First-principles data

As measured, Na3Bi (P63/mmc) has a band gap of 0.36 eV (film, 1 layer, 5 K, scanning tunnelling spectroscopy). PBE0 predicts that a neutral Na vacancy (next to 4 Bi and 4 Na) in Na3Bi (space group Fm-3m) (32-atom cell) (remark: doubtful: the run may have ended in a false, metastable or unconverged electronic or spin state) has a theoretical maximum bandgap in the neighbourhood of the Fermi energy of 0.770 eV, a theoretical HOMO-LUMO gap of 0.770 eV, a net μ_spin per cell of 3 μ_B and a largest local magnetic moment (spin contribution) of 0.222 μ_B. PBE+D3(BJ) gives an antimony dopant on a selenium site in hexagonal TaNbSe2Te2 (space group P-6m2) (substitution level 1/8) a substitution energy of 1.80 eV. LDA gives CdHg2Zn3Te6 (space group P3m1) a cell length a of 4.393 Å and a c-axis lattice parameter of 21.69 Å. PBEsol predicts that VMo3N4 (space group P-3m1) has a cell length a of 2.815 Å and a c-axis lattice parameter of 11.07 Å. Measurements on Al2O3 (phase not stated) find a mean surface energy of 0.905 J/m² (face). PBEsol gives the (010) surface of orthorhombic alumina (Al2O3) (space group Pbcn) (4.8 Å thick) a surface formation energy of 2.10 J/m^2. WC predicts that a film, in (001) orientation, of mercury (Hg) (approximately 8 Å thick) has a theoretical lowest direct bandgap of 1.837 eV. r²SCAN predicts that ZrTi2N3 (space group P-3m1) has a cell length a of 3.086 Å and a c-axis lattice parameter of 7.552 Å. SevenNet-0 (machine-learned potential) predicts that a neutral zirconium-on-germanium antisite (site 2 of 2) in tetragonal HfZrGe2O8 (space group I-4m2) (pure-element reservoirs, 36-atom supercell) has a formation energy of -2.55 eV. LDA gives a neutral Sn-on-Se antisite in TiSnS3Se (space group P3m1) (24-atom cell) a theoretical HOMO-LUMO gap of 0.000 eV. optB86b-vdW gives an antimony dopant on a selenium site (next to 2 Hf and 1 Zr) in monoclinic HfZrS2Se2 (space group Pm) (substitution level 1/8) (remark: doubtful: it includes the strain energy of another functional's geometry) a substitution energy of 2.57 eV. PBE predicts that a (110)-oriented tetragonal TiMoFe2 surface (space group P4/mmm) (8.3 Å thick) has a ⟨dNN⟩ of 2.505 Å, a film thickness measured between the outermost atomic centers of 6.507 Å and a shortest interatomic distance d_min of 2.476 Å. PBE+D3(BJ) gives a nanosheet of hexagonal bismuth tellurochloride (BiTeCl) (space group P6_3mc) (3-layer stack) (remark: doubtful) a CBM depth below vacuum of 6.58 eV.